- monoclinic Bi1 Br2 Sb1 Te2 (#6): RS-DDH theoretical band gap 1.52 eV
- trigonal N6 Ta1 Ti2 Zr3 (#164): HSE12 volume 10.7 Å³/atom
- monoclinic Mg1 S5 Se1 Sr5 (#8): DFT-HSE06 theoretical band gap 3.42 eV
- CsLuS2 (R-3m): PBEsol+U volume 26.8 Å³/atom
- orthorhombic Mg1 O3 Sn1 (#63): DFT (LDA) theoretical band gap 2.13 eV; vs measured: Mg1 O3 Sn1 (phase not stated): optical gap 3.38 eV (film, direct allowed, spray-deposited from 1:1 Mg:Sn solution, annealed at 500 C, Tauc plot)
- LiYAg2P2 (P-3m1): DFT-HSE06 theoretical smallest direct gap 1.452 eV
- rhombohedral La1 O6 Ru1 Sr2 (#148): PBE0 (remark: not the ground state) bulk modulus 131 GPa
- alpha-SnS, ε$_{biax}$ = -2.25% in the (001) plane: MS1 (remark: doubtful: the cell may not be fully relaxed) theoretical smallest direct gap 1.197 eV; vs measured: unstrained SnS (alpha-SnS, orthorhombic Pnma): smallest direct gap 1.39 eV (single crystal, 27 K, spectroscopic ellipsometry)
- rhombohedral Cl6 Cs1 Nb1 (#148): PET-MAD-S 1.6 (machine-learned potential) lowest optical phonon at the zone centre (negative if imaginary) 43.04 cm⁻¹
- orthorhombic Ag1 Sn2 Te3 (#71): DFT-PBEsol lowest optical phonon at the zone centre (negative if imaginary) 38.85 cm⁻¹
- trigonal Ba2 Pb1 S3 (#164): PET-OMat-S (machine-learned potential) shear modulus (Hill average) 24.10 GPa, Young's modulus (Hill average) 61.09 GPa, elastic constant C11 73.86 GPa, elastic constant C12 24.60 GPa, elastic constant C13 33.18 GPa, elastic constant C33 64.51 GPa
- orthorhombic Ta5 V1 (#65), +2.25% biaxial strain in (010), no Poisson relaxation: DFT-HSE06 (remark: without LO-TO splitting) highest zone-center phonon frequency 221 cm-1
- monoclinic As4 Ba3 Mg2 Sr1 (#8): DFT-r2SCAN hole mass (harmonic mean over directions) 0.489 m_e, highest zone-centre vibration of the computed cell 264.2 cm⁻¹, energy of mixing from Ba2MgAs2 and Sr2MgAs2 in the Cmc21 structure -7.943 meV/atom
- monoclinic Ca1 In2 O1 S3 (#8): DFT-r2SCAN static dielectric constant 14.9
- tetragonal In1 Pt1 Zn2 (#119): DFT-PBEsol (remark: without LO-TO splitting) highest zone-center phonon frequency 186 cm-1
- NiTa (P4/nmm): OFR2 formation energy -0.25 eV/atom
- trigonal Ca1 Mg2 P2 (#164): vdW-DF3-opt1 formation energy -1.04 eV/atom
- orthorhombic In1 Pt3 (#65): DFT-PBEsol density of states within about 0.2 eV of the Fermi level 0.635 states/eV per atom, mean Fermi velocity 4.232 10⁵ m/s, Drude plasma energy (mean over directions) 4.744 eV, resistivity times mean free path, ρλ (mean over directions) 12.83 10⁻¹⁶ Ω m², energy relative to the Pm-3m structure 86.33 meV/atom
- SnCoGe (F-43m): DFT-HSE06 (remark: doubtful) mean Fermi velocity 8.008 10⁵ m/s
- Au5Ni (P4/mmm): DFT (LDA) formation energy 0.02 eV/atom
- CuTlSe2 (I-42d): DFT-r2SCAN formation energy -0.30 eV/atom; vs measured: formation enthalpy -98 kJ/mol (at 298 K, by electromotive force measurements)
- rhombohedral Pb1 Se2 Sn1 (#160): revPBE0 theoretical band gap 1.63 eV
- tetragonal Au2 Bi1 In2 Sb1 (#115): PET-OMat-S (machine-learned potential) bulk modulus 61 GPa
- tetragonal Al1 Mg2 Na1 S4 (#121), ε$_{biax}$ = -2.4% in the (100) plane: DFT-HSE06 theoretical band gap 4.52 eV